formula & space group & system & method & remark & result & expt. \\
\hline
tetragonal Cr2BiAgO8 & I-4, No. 82 & - & r²SCAN & - & lattice constant a 5.070 Å; lattice constant c 11.62 Å & a = 5.106, c = 11.909 Å (diffraction) \\
BeZnTe2 & - & (010) film, about 8 Å thick ({11-20} on the underlying hexagonal axes) & rev-vdW-DF2 & - & ionization energy 5.58 eV & - \\
tetragonal Rh2SrSiGe & I4mm, No. 107 & neutral Ge vacancy (V_Ge), 25-atom cell, μi = μi(pure element) & AM05 & doubtful: it includes the strain energy of another functional's geometry & defect formation energy 3.08 eV & - \\
trigonal MoZr2HfN4 & P3m1, No. 156 & neutral native N interstitial (N_i), 32-site supercell & GGA-PBEsol & - & density of states within about 0.4 eV of the Fermi level 0.372 states/eV per atom & - \\
Nb3Ru & P4/mmm & neutral Nb vacancy (next to 4 Nb and 4 Ru), 32-atom cell & HSE & - & density of states within about 0.4 eV of the Fermi level 0.584 states/eV per atom & - \\
monoclinic Zr6C3N2 & C2/m, No. 12 & - & SevenNet-l3i5 (machine-learned potential) & - & energy of formation -1.18 eV/atom & - \\
Co2FeSi & Fm-3m & - & HSE & - & density of states within about 0.4 eV of the Fermi level 0.111 states/eV per atom; spin polarisation near the Fermi level 99.93 %; largest spin moment on one atom 3.298 μB & ordered moment = 2.6 μB (L2_1 full Heusler, for Fe, 300 K, XMCD at L2) \\
D019 WIr3 & P63/mmc & Ge substituting for W, 1 in 6 & MS1 & doubtful: it includes the strain energy of another functional's geometry & substitution energy 1.20 eV & - \\
CdAl2Te4 & P-42m & Ge substituting for Al, 1 in 8 & HSE & doubtful & calculated widest gap near the Fermi level 0.759 eV; net spin moment of the cell 1 μB & - \\
Ba2Mg6Ga3 & P31m & neutral Mg-on-Ba antisite, 33-atom cell, from the pure elements & TM & doubtful: it includes the strain energy of another functional's geometry & defect formation energy 1.94 eV & - \\
Ta2AgPd3Cu2 & I4/mmm & - & N12 & - & energy of formation -0.12 eV/atom & - \\
hexagonal IrLa(10-10) & P6_3/mmc, No. 194 & film thickness 7.7 Å & HSE & doubtful: it includes the strain energy of another functional's geometry & surface energy 0.95 J/m2 & - \\
tetragonal Au2CaSr2 & P4/mbm, No. 127 & neutral Au vacancy (V_Au), 40-site supercell & r2SCAN+SOC & - & density of states within about 0.4 eV of the Fermi level 0.594 states/eV per atom & - \\
rhombohedral titanium ditelluride & R-3m, No. 166 & neutral antisite Te on the Ti sublattice (Te_Ti), Ti-rich limit, 36-atom supercell & rVV10 & doubtful: it relaxed to a cell whose proportions differ from the given one's by over 8% & defect formation energy 3.93 eV & - \\
SnZrS3 & Pnma & (010) surface, 7.4 Å film & HSE & - & surface energy 0.46 J/m2 & - \\
monoclinic ZnIrCa4(001) & C2/c, No. 15 & film thickness 11.0 Å & GAM & doubtful: it includes the strain energy of another functional's geometry & surface energy 0.82 J/m2 & - \\
CoPt & - & (001) film, about 7 Å thick, with Pd for the outermost Pt & DFT-LDA & - & net moment 0.98 μB/atom & - \\
rhombohedral Al2GaIn3N6 & R3, No. 146 & Ga-site B (B_Ga), 1 in every 4 substituted & r2SCAN+rVV10 & doubtful: it includes the strain energy of another functional's geometry & substitution energy 1.74 eV & - \\
tetragonal Ga2PdRu(110) & P4/mmm, No. 123 & film thickness 8.6 Å & r²SCAN & - & mean distance to the nearest neighbour 2.553 Å; distance between the film's outermost nuclei 6.643 Å; shortest distance between two atoms 2.504 Å & - \\
monoclinic Ti3C2N & C2/m, No. 12 & Ti-site Mo (Mo_Ti) (site 2 of 2), 1 in every 15 substituted & GGA-PBEsol & - & substitution energy 1.99 eV & - \\
hexagonal AlTi4GeC2 & P-6m2, No. 187 & neutral Ge vacancy (V_Ge), 32-site supercell & r²SCAN & - & density of states within about 0.4 eV of the Fermi level 0.465 states/eV per atom & - \\
trigonal NiSrTeO6 & P312, No. 149 & - & r²SCAN & - & energy of formation -1.65 eV/atom & - \\
LiYbO2 & - & (001) film, about 7 Å thick, with Fe for the outermost Yb & r²SCAN & 4f levels left out & ionization energy 4.77 eV & - \\
orthorhombic HgYCsSe3 & Cmcm, No. 63 & - & HSE & - & lattice constant a 4.275 Å; lattice constant b 16.27 Å; lattice constant c 11.10 Å; density 5.673 g/cm³; mean distance to the nearest neighbour 2.851 Å; shortest distance between two atoms 2.596 Å & a = 4.223, b = 15.839, c = 10.997 Å (153 K, diffraction, on the paper's own axes), density = 5.954 g/cm³ (orthorhombic, single crystal, 153 K, calculated from X-ray cell) \\